DFT-LDA predicts that trigonal Bi2LaLi3 (space group P-3m1) (remark: without LO-TO splitting) has a top optical phonon of 366 cm-1.
r2SCAN meta-GGA predicts that monoclinic AuBa2In3 (space group Cm) (remark: without LO-TO splitting) has a top optical phonon of 140 cm-1.
r²SCAN+D3(BJ)-ATM gives RaHfO3 (space group Pm-3m) (remark: without LO-TO splitting) a top optical phonon of 481 cm-1.
DFT (PBEsol) gives orthorhombic HfS4Sr2 (space group Pbam) (remark: without LO-TO splitting) a top optical phonon of 330 cm-1.
r2SCAN meta-GGA predicts that rhombohedral Cd6HgSeTe6 (space group R3m) (remark: without LO-TO splitting) has a top optical phonon of 182 cm-1.
r²SCAN+D3(BJ) predicts that trigonal PtS6SnZr (space group P3m1) (+0.75% shear strain between [11-20] and [1-100]) (remark: without LO-TO splitting) has a top optical phonon of 368 cm-1.
DFT (PBEsol) gives trigonal ordered In0.5Al0.5N (space group P3m1) (+1.6% uniaxial strain along [1-100]) (remark: without LO-TO splitting) a top optical phonon of 702 cm-1.
DFT-LDA gives hexagonal Se2Zr (space group P6_3mc) (on the lattice of TiSe2) (remark: without LO-TO splitting) a top optical phonon of 296 cm-1.
HSE06 hybrid DFT predicts that orthorhombic BMoW (space group Cmcm) (remark: without LO-TO splitting) has a top optical phonon of 671 cm-1.
PET-MAD-S 1.6 (machine-learned potential) gives orthorhombic FrI4K3 (space group Cmmm) (remark: without LO-TO splitting) a top optical phonon of 117 cm-1.
DFT (PBEsol) predicts that TaTi2N3 (space group P63mc) (remark: without LO-TO splitting) has a top optical phonon of 595 cm-1.
DFT (PBEsol) predicts that rhombohedral F6MoV (space group R-3) (+2.25% uniaxial strain along [11-20], other dimensions held) (remark: without LO-TO splitting) has a top optical phonon of 506 cm-1.
HSE06 hybrid DFT predicts that tetragonal AuSn2 (space group I4/mcm) (remark: doubtful: it relaxed to a cell whose proportions differ from the given one's by over 8%; without LO-TO splitting) has a top optical phonon of 129 cm-1.
DFT (PBEsol) predicts that cubic KRbTe (space group F-43m) (remark: without LO-TO splitting) has a top optical phonon of 96 cm-1.
MACE-MPA-0 (machine-learned potential) gives tetragonal GeHfNbTi (space group P4mm) (remark: without LO-TO splitting) a top optical phonon of 235 cm-1.
DFT (PBEsol) gives tetragonal Al6NiPtRh4 (space group I4/mmm) (remark: without LO-TO splitting) a top optical phonon of 376 cm-1.
HSE06 hybrid DFT predicts that orthorhombic Ag2AsS3 (space group Imm2) (-4.5% biaxial strain in the (100) plane, other dimensions held) (remark: doubtful: it relaxed to a cell whose proportions differ from the given one's by over 8%; without LO-TO splitting) has a top optical phonon of 415 cm-1.
PET-MAD-S 1.6+D3(BJ) (machine-learned potential) predicts that triclinic ordered Mg0.5Zn0.5SiSb1.5P0.5 (space group P1) (remark: without LO-TO splitting) has a top optical phonon of 434 cm-1.
rev-vdW-DF2 predicts that monoclinic PtSSe (space group C2/m) (remark: without LO-TO splitting) has a top optical phonon of 328 cm-1.
r2SCAN meta-GGA predicts that inverse Heusler CoFe2Si (space group F-43m) (remark: without LO-TO splitting) has a top optical phonon of 344 cm-1.
r2SCAN meta-GGA predicts that tetragonal Pb3Te5Zn2 (space group I-4m2) (remark: without LO-TO splitting) has a top optical phonon of 168 cm-1.
r2SCAN meta-GGA gives tetragonal ordered GaP0.25As0.5Sb0.25 (space group I-4) (remark: without LO-TO splitting) a top optical phonon of 338 cm-1.
Experiment gives LaNbO4 (C2/c) a highest zone-centre phonon of 803 cm⁻¹ (at room temperature, by Raman spectroscopy, on a polycrystal). r2SCAN meta-GGA gives scheelite LaNbO4 (+1.5% uniaxial strain along [001]) (remark: without LO-TO splitting) a top optical phonon of 808 cm-1.
As measured, unstrained Te (crystalline tellurium, P3121) has a highest zone-centre phonon of 142 cm⁻¹ (Raman scattering). HSE06 hybrid DFT predicts that Te (space group P3121) (-0.5% uniaxial strain along [0001]) (remark: without LO-TO splitting) has a top optical phonon of 158 cm-1.